With GFN1-xTB (tight binding), we obtain for GeBi2Te4 in R-3m an average volume per atom of 28.1 Å^3/atom. Experimentally, GeBi2Te4 (R-3m) has a volume of 29.61 Å³/atom (diffraction).